Simulation summary

BaNiSn3 (I4mm) by DFT-PBEsol => DOS near EF (about ±0.2 eV) 0.362 states/eV per atom
AlAsCdO (Pca2_1) by DFT (LDA) => atomic volume 18.3 Å^3/atom
Ag2BrH6IN2 (Pm) by DFT (r2SCAN) => relative permittivity εr (electronic contribution, averaged over directions) 3.606, directionally averaged long-wavelength refractive index 1.899
ordered InGaTe0.5Se2.5 (Cm) by PBEsol+D3 => calculated band-gap energy 0.72 eV
rock-salt OSr, +1% uniaxial strain along [110] by PET-OMAD-S (machine-learned potential) => atomic volume 16.9 Å^3/atom; vs measured: unstrained OSr (Fm-3m): volume 17.18 Å³/atom (diffraction)
ordered Mg0.2Cd0.8Te (I-4m2) by DFT (r2SCAN) => calculated band-gap energy 1.47 eV
Al2Ir3Mn3Ta3Tl (Imm2), -1.5% biaxial strain in the (001) plane by DFT (r2SCAN) => calculated Eg (direct) 0.528 eV
Cd2HgSeTe2 (P3m1) by Stillinger-Weber (force field) => Hill-averaged shear modulus GH 20.32 GPa, isotropic Young's modulus in the Voigt–Reuss–Hill (VRH) scheme 53.09 GPa, C11 75.07 GPa, C12 31.99 GPa, C13 29.85 GPa, C33 78.23 GPa
InS3Si (P-31m), +1% biaxial strain in the (0001) plane by vdW-DF3-opt2 => ΔE vs. the undeformed cell 1.826 meV/atom, half-trace of the in-plane stress tensor (compression negative) 1.434 GPa
Pb2Mg2SeSTe2 (Pm) by hybrid DFT (HSE06) => atomic volume 27.1 Å^3/atom
Hf3S4Te2 (C2/m), +2% biaxial strain in the (100) plane by r2SCAN+D3(BJ) => wavenumber of the lowest-lying optical phonon at the Brillouin zone centre (negative if imaginary) 48.73 cm-1
FLiO4SZn (C2/c) by hybrid DFT (HSE06) => calculated band-gap energy 6.58 eV
AlSeSn (P4/nmm) by DFT (r2SCAN) (remark: doubtful: it relaxed to a cell whose proportions differ from the given one's by over 8%) => E_f 0.05 eV/atom
AsKS2 (P-3m1) by DFT (LDA) => calculated band-gap energy 0.76 eV
CTiY (P4/nmm) by RPA@r2SCAN => E_f -0.36 eV/atom
Zr2NTe (P63/mmc) by PET-MAD-S 1.6 (machine-learned potential) => E_f -1.36 eV/atom